Calculated properties

monoclinic Nb2AsP (#7), biaxial ε∥ = -1.5%, (001) plane by GGA-PBEsol → atomic volume 16 Å³/atom
orthorhombic TaNb3As2Bi2 (#25), +4.5% uniaxial deformation along [001] by WC → atomic volume 20 Å³/atom
Rb3Na2Br5 (I4/mmm) by GGA-PBE → ΔHf -1.7 eV/atom
WMoSe2Te2 (P3m1) by r2SCAN+rVV10 → atomic volume 23 Å³/atom
orthorhombic barium hydride (#62) by r²SCAN → calculated band gap 3.3 eV
rock-salt InP (Fm-3m) by SevenNet-l3i5 (machine-learned potential) → atomic volume 21 Å³/atom; vs expt.: InP (F-43m): volume = 25.03 Å³/atom (diffraction)
trigonal K3NaSe2O8 (#164), with the lattice vectors of K3NaS2O8 by r²SCAN → elastic constant C33 129.5 GPa, elastic constant C44 22.61 GPa, Poisson's ratio (Voigt–Reuss–Hill average) 0.272, longitudinal sound speed in the polycrystalline material 5.127 km s⁻¹, polycrystalline transverse sound velocity 2.868 km s⁻¹, Debye temperature from elastic constants 390.2 K
Ta2O5 (Pmm2) by GGA-PBEsol → calculated band gap 2.0 eV; vs expt.: Ta2O5 (phase not stated): band gap = 3.9 eV
monoclinic BaNCTeCl (#11), biaxial ε∥ = -2.4%, (100) plane by PW91 → calculated lowest direct band-gap energy E_dir 2.568 eV
tin monoselenide, 2D slab by RPBE (remark: doubtful: it relaxed to a cell whose proportions differ from the given one's by over 8%) → VBM depth below vacuum 4.5 eV
Hf3SSe3Te2, 2D slab by HSE → calculated lowest direct band-gap energy E_dir 0.838 eV
3R-MoSe2 (R3m), -0.75% biaxial strain in the (0001) plane by GFN1-xTB (tight binding) (remark: doubtful: it relaxed to a cell whose proportions differ from the given one's by over 8%) → me* 0.95 m₀; vs expt.: MoSe2 (1H monolayer, P63/mmc): electron mass = 0.8 m_e (monolayer, temperature dependence of Shubnikov-de Haas oscillation amplitude)
orthorhombic indium tantalate (#36), with the lattice vectors of TlTaO4 by GGA-PBE → mean NN distance 2.019 Å, In-site bond length averaged over the 6 nearest neighbours 2.333 Å
K3TaNb2O9 (Cm) by MACE-MPA-0 (machine-learned potential) → VRH shear modulus G 37.24 GPa, aggregate Young's modulus Y (VRH) 99.67 GPa, Poisson's ratio (Voigt–Reuss–Hill average) 0.338, longitudinal sound speed in the polycrystalline material 5.442 km s⁻¹, polycrystalline transverse sound velocity 2.690 km s⁻¹, Debye temperature from elastic constants 377.5 K
In2GaSb3 (Imm2), -3% uniaxial strain along [010] by GGA-PBEsol → E_strain 6.366 meV per atom, uniaxial normal stress (compression negative) -2.027 GPa
monoclinic aluminum niobate (#12), biaxial ε∥ = +3%, (100) plane by GGA-PBE → maximum first-shell Al–neighbour separation r_max 2.030 Å, perpendicular strain ε⊥ along the (100) normal -2.383 %
trigonal InGaAs2 (#156) by GGA-PBEsol (remark: without LO-TO splitting) → highest phonon wavenumber at q = 0 (without LO–TO splitting) 249 cm^-1
NaCl-type lithium hydride by PET-OMat-S+D3(BJ) (machine-learned potential) → atomic volume 7 Å³/atom; vs expt.: volume = 8.45 Å³/atom (diffraction)
FeBr2, sheet by GGA-PBE (remark: without LO-TO splitting) → highest phonon wavenumber at q = 0 (without LO–TO splitting) 237 cm^-1
monoclinic FePtPdNi (#10) by EAM (force field) (remark: without LO-TO splitting) → highest phonon wavenumber at q = 0 (without LO–TO splitting) 267 cm^-1
hexagonal In2GaAlO6 (#187), sheared by +4.5% between the [0001] and [11-20] axes by PW91 → E_strain 7.070 meV per atom, shear stress τ 4.244 GPa
CoGe (Pnma) by GGA-PBEsol → atomic volume 13 Å³/atom
trigonal Bi2TeSe (#156) by GFN1-xTB (tight binding) (remark: without LO-TO splitting) → highest phonon wavenumber at q = 0 (without LO–TO splitting) 212 cm^-1
cubic Pd3Fe (#221), with the lattice vectors of Co3Fe by GGA-PBE → Debye temperature from elastic constants 520.3 K